Simulation summary

When GeSe (orthorhombic (GeS-type, Pnma)) is measured, the ionisation energy is 5.47 eV (photoemission). We ran PW91 on a sheet of α-GeSe in Pnma (4 layers) and found that its ionization potential (IP) is 4.6 eV.

When the orthorhombic NaKTe(001) surface in Pnma, #62 (4.7-Å-thick slab) is calculated with PBE, the conduction band minimum below the vacuum level is 1.3 eV.

When orthorhombic AuLa in Cmcm, #63 (at a (001) biaxial strain of -0.5%) is calculated with PBEsol, the electronic density of states near the Fermi level (within about 0.4 eV) is 0.823 states/eV per atom.

When triclinic Ga₃AlIn₂N₆ in P1, #1 is calculated with PBEsol, the ε(0) is 11.

We ran LDA on rhombohedral ordered InAl₀.₅Ga₀.₅O₃ in R3, #146 and found that its volume per atom is 11 Å³ per atom.

When an ultrathin sheet of ordered PtSe₀.₅S₀.₅Te is calculated with r²SCAN (remark: doubtful), the ionization potential (IP) is 6.2 eV.

We ran PBEsol on Zn at the Ga position in cubic ordered Nb₃Al₀.₅Ga₀.₅ in Pm3̄, #200 (1-in-4 replacement) and found that its electronic density of states near the Fermi level (within about 0.4 eV) is 1.237 states/eV per atom.

Experiment gives bulk NiAs2 (β, rammelsbergite, marcasite type, Pnnm) a band gap of 0.05 eV (ceramic, approximate thermal gap from 400-500 K data, sintered sample, resistivity versus temperature). We ran PBE on the (010) surface of rammelsbergite (NiAs₂) (11.5-Å-thick slab) and found that its calculated band gap Eg is 0.0 eV.